formula & space group & case & observed & method & remark & result \\
\hline
tetragonal EuVO$_{4}$ & I4$_{1}$/amd & - & - & r2SCAN+rVV10 & - & local spin moment on Eu 5.92 Bohr magnetons \\
ferroelectric LiTaO$_{3}$ & R3c & - & volume 10.57 Å³/atom (293 K, diffraction) & HSE06+D3 & - & volume per atom 10.2 Å³/atom \\
Sn$_{2}$P$_{2}$Se$_{6}$ & P2$_{1}$/c & - & - & RPBE & it relaxed far from the starting structure & heat of formation -0.23 eV per atom \\
thortveitite-type Mn2P2O7 & C2/m & - & a = 6.62, b = 8.578, c = 4.538 Å (powder, 296 K, X-ray diffraction, on the paper's own axes) & HSE06+D3 & D3 may have made this false & a 6.591 Å; b-axis length 8.516 Å; c-axis lattice parameter 4.529 Å; β 102.57 ° \\
zinc-blende CuF & - & - & - & optB86b-vdW & - & magnetic moment per atom 0.00 μB per atom \\
C15 LuRh2 & Fd-3m & - & - & MS2 & - & magnetic moment per atom 0.00 μB per atom \\
antifluorite Be$_{2}$C & - & - & a = 4.339 Å (cubic) & HSE06 hybrid DFT & - & a 4.306 Å \\
Ni & Fm-3m & - & a = 3.525 Å (cubic) & r2SCAN+D4 & - & a 3.468 Å \\
cubic Rb$_{2}$TeI$_{6}$ & - & - & - & DFT-LDA & - & a 11.261 Å \\
LiGdF$_{4}$ & I4$_{1}$/a & r2SCAN-optimized structure & - & r2SCAN with independent particles and HSE06's gap & - & high-frequency dielectric constant 2.16 \\
kieserite-type FeSO$_{4}$·H$_{2}$O & - & - & - & revPBE+D3 & D3 may have made this false & local spin moment on Fe 3.35 Bohr magnetons \\
Er$_{2}$CdS$_{4}$ spinel & - & - & a = 11.1 Å (spinel) & PBE0 & - & a 11.155 Å \\